Formula & Symmetry & System & Functional & Remark & Result & experiment \\
\hline
Ta$_5$V$_3$N$_8$ & Amm2, no. 38 & - & MACE-MPA-0 (machine-learned potential) & - & bulk modulus K 297 GPa & - \\
Fe$_7$InN$_2$ & Fm$\bar{3}$m, no. 225 & +1.5% biaxial strain in the (001) plane, other dimensions held & HSE & doubtful & strain energy 3.453 meV/atom; average in-plane stress (tensile positive) 3.687 GPa & - \\
ScZr5 & Cm & at 2 GPa & GGA-PBEsol & - & V/N 22.0 A^3/atom & - \\
Au6CuAl2 & C2/m & +2.4% biaxial strain in the (001) plane & EAM (force field) & - & V/N 17.0 A^3/atom & - \\
Hf3TiC2S2 & P-3m1 & P-3m1 order with 5% unlike pairs & LDA & doubtful: it includes the strain energy of another functional's geometry & enthalpy of formation -1.56 eV per atom & - \\
L12 FePt$_3$ & - & +1.6% biaxial strain in the (001) plane & MEAM (force field) & not the ground state & V/N 14.3 A^3/atom & unstrained FePt3 (Pm-3m): volume 14.42 Å³/atom (diffraction) \\
Cu$_3$Sn & I4/mmm, no. 139 & - & PBEsol+SOC & - & DOS within ~0.2 eV of E$_F$ 0.245 states/eV per atom; average v$_F$ 9.514 10⁵ m/s & - \\
Nb$_3$TaVN$_5$ & Cm, no. 8 & +2% biaxial strain in the (001) plane, other dimensions held & r²SCAN & - & strain energy 19.53 meV/atom; average in-plane stress (tensile positive) 14.68 GPa & - \\
Cs$_2$HfF$_4$Cl$_2$ & C2/m, no. 12 & - & DD-RSH-CAM & - & calculated band gap 9.89 eV & - \\
PtTl2F6 & P-3m1 & +1.5% uniaxial strain along [1-100] & GGA-PBEsol & - & V/N 16.1 A^3/atom & - \\
HfPdRuGa & F$\bar{4}$3m, no. 216 & on the lattice of HfPdNiGa & HSE & - & calculated band gap 0.00 eV & - \\
TlVF8 & Amm2 & - & HSE & - & calculated band gap 3.18 eV & - \\